Calculated properties

When NaAlSn<sub>5</sub> intermetallic (P1) (temperature: 300) is calculated with r²SCAN+rVV10, the c-axis lattice thermal conductivity at 300 K from the Boltzmann transport equation with r2SCAN is 1.27 W/mK.

When ZnAs2 (P21/c) is calculated with HSE06, the calculated lowest direct bandgap is 0.94 eV and the calculated E<sub>g</sub>^SOC is 0.92 eV. Experiment gives it a band gap of 1.05 eV (monoclinic, exciton optical spectroscopy) and a band gap of 0.9 eV (298 K).

We ran phonons at Γ and the response to a field (r²SCAN) on Ag2CdGeS4 (P-42m) (temperature: 900, bands: hse06, carriers: holes, doping: 19) and found that its ε<sub>static</sub> as supplied to AMSET is 9.4 and its effective polar phonon frequency in energy units is 32 meV.

When In6Te11Se4 (Cm) is calculated with r²SCAN+rVV10, the ρ is 5.88 g/cm^3, the formation energy ΔE<sub>cp</sub> relative to the most competing phases is 24 meV/atom and the atomisation energy per atom is 2.94 eV/atom.